{"compound": "AgFe₂La₅", "space_group": "I4/mcm", "method": "r²SCAN", "5d-projected electron count per La site in the occupied bands": 2.4, "DOS-weighted average of E − EF over occupied La 5d states [eV]": -1.34, "4f-projected electron count per La site in the occupied bands": 0.1, "DOS-weighted average of E − EF over occupied La 4f states [eV]": -0.98, "3d-projected electron count per Fe site in the occupied bands": 6.7, "DOS-weighted average of E − EF over occupied Fe 3d states [eV]": -2.35}
{"compound": "PrS₆Tm₃", "space_group": "P2₁/m", "method": "r²SCAN", "hole mass along an axis tilted 3° from [101̄] [m₀]": 0.35, "hole effective mass along [010] [m₀]": 1.4, "hole mass along an axis tilted 5° from [101] [m₀]": 1.9}
{"compound": "Al₃GaLa", "space_group": "I4mm", "method": "r²SCAN", "avg. Bader vol. (La) [Å³]": 23.6, "avg. Bader vol. (Ga) [Å³]": 28.2, "avg. Bader vol. (Al) [Å³]": 17.2}
{"compound": "NaLiInBr3", "space_group": "P21/m", "method": "r2SCAN+rVV10", "hole mass 2° off the a-axis [m₀]": 1.3, "hole effective mass along [010] [m₀]": 3.4, "hole effective mass at 2° from the normal to the ab plane [m₀]": 18}
{"compound": "CoO₆RuSr₂", "space_group": "C2/m", "method": "r2SCAN+U", "elastic stiffness C44 [GPa]": 65.1, "elastic stiffness C55 [GPa]": 89.0, "elastic stiffness C66 [GPa]": 56.5, "elastic stiffness C15 [GPa]": -2.0, "elastic stiffness C25 [GPa]": -3.8, "elastic stiffness C35 [GPa]": 0.5}
{"compound": "Ta2VIr", "space_group": "Fm-3m", "method": "r²SCAN", "shear modulus [GPa]": 99.6, "elastic modulus [GPa]": 265, "Poisson's ratio": 0.33, "crystal density [g/cm3]": 16, "inverse volume compressibility [GPa]": 257, "universal anisotropy index A^U": 0.52}
{"compound": "CsRb2YCl6", "space_group": "P21/c", "method": "r2SCAN+rVV10 shifted to the HSE06 gap", "direct absorption onset at α = 1 μm⁻¹ [eV]": 6.77, "calculated onset–gap separation (E_onset − E_gap) [eV]": 0.17, "direct absorption onset at α = 10 μm⁻¹ [eV]": 6.93, "coefficient of direct absorption for 589 nm light [per μm]": 0.00, "ideal solar cell efficiency η (thickness L = 0.5 μm, direct absorption) [%]": 0.0}
{"compound": "AcO₂SSc", "space_group": "P4mm", "method": "r²SCAN", "S quadrupolar coupling constant CQ (absolute value) [MHz]": 2.97, "maximum sulfur nuclear quadrupole resonance (NQR) frequency [MHz]": 1.48}
{"compound": "Ba2Au3Ga4Al", "space_group": "P-4m2", "method": "r²SCAN", "N(EF) including spin-orbit coupling [per eV per atom]": 0.46}
{"compound": "Ca₄In₅La", "space_group": "P4/mmm", "method": "r²SCAN", "ħω_p (intraband, unscreened) [eV]": 4.84, "smallest principal Drude plasma energy ħω_p [eV]": 4.23, "lowest plasmon energy ħω_pl [eV]": 11.42, "plasmonic FOM (−Re ε/Im ε) at 633 nm": 0.55, "solar-weighted absorptance of an optically thick sample [%]": 36, "visible light transmittance of a 10 nm film [%]": 30}
{"compound": "KRb₂S₄W", "space_group": "I4̄", "method": "r2SCAN+rVV10", "E_coh (SOC) [eV/atom]": 3.92}
{"compound": "MgIr4B3", "space_group": "Pmmm", "method": "r²SCAN", "elastic stiffness C11 [GPa]": 565, "elastic stiffness C12 [GPa]": 127, "elastic stiffness C13 [GPa]": 136, "elastic stiffness C22 [GPa]": 508, "elastic stiffness C23 [GPa]": 148, "elastic stiffness C33 [GPa]": 376}
{"compound": "C14H24AuKN2O6S2", "space_group": "P-1", "method": "r2SCAN+rVV10", "V/N [Å³ per atom]": 10}
{"compound": "TiPd2Cu", "space_group": "P4/mmm", "method": "r²SCAN", "Ti 3d partial density of states at the Fermi level per eV per Ti atom": 0.91, "Pd 4d partial density of states at the Fermi level per eV per Pd atom": 0.14, "Cu 3d partial density of states at the Fermi level per eV per Cu atom": 0.049}
{"compound": "VMoF6", "space_group": "Fm-3m", "method": "r2SCAN+U", "vanadium site moment [μ_B]": -1.52, "molybdenum site moment [μ_B]": 1.74}
{"compound": "C9H7IN2O", "space_group": "P-1", "method": "r2SCAN+rVV10", "V/N [Å³ per atom]": 11, "lab value": "volume = 11.91 Å³/atom (120 K, diffraction)"}
{"compound": "F₈Hg₂MgPb", "space_group": "P2/m", "method": "r2SCAN + SOC", "valence-band spin-splitting energy [meV]": 0.00, "α (VB spin splitting) [eV Å]": 0.00, "conduction-band spin splitting [meV]": 0.00, "conduction-band spin-splitting coefficient α [eV Å]": 0.00}
{"compound": "Li2TlAsS4", "space_group": "I-42m", "method": "r2SCAN shifted to the HSE06 gap", "refractive index perpendicular to the c axis at 589 nm": 2.55, "index of refraction along c at a wavelength of 589 nm": 2.48}
{"compound": "HgLaSi", "space_group": "Cmcm", "method": "r²SCAN", "formation energy per atom [eV/atom]": -0.6}
{"compound": "ZrTaMn2Ir2Al2", "space_group": "P-4m2", "method": "r²SCAN", "net magnetization [μB/atom]": 0.0}
{"compound": "AlSr₅", "space_group": "C2/m", "method": "r²SCAN", "V/N [Å³ per atom]": 48}
{"compound": "NiCoCm₂O₆", "space_group": "R3̄", "method": "r2SCAN+U shifted to the HSE06 gap", "calculated onset–gap separation (E_onset − E_gap) [eV]": 0.42, "direct absorption onset at α = 10 μm⁻¹ [eV]": 1.99, "coefficient of direct absorption for 589 nm light [per μm]": 47, "ideal solar cell efficiency η (thickness L = 0.5 μm, direct absorption) [%]": 17.7}
{"compound": "HfSeSi", "space_group": "P4/nmm", "method": "r²SCAN", "real permittivity ε′ at 633 nm": 7.7, "imaginary part of the dielectric function at 633 nm": 7.1}
{"compound": "Pd₃Sr₂Zn₆", "space_group": "P6̄2m", "method": "r²SCAN", "resistivity × MFP, worst axis [×10⁻¹⁶ Ω m²]": 15.1}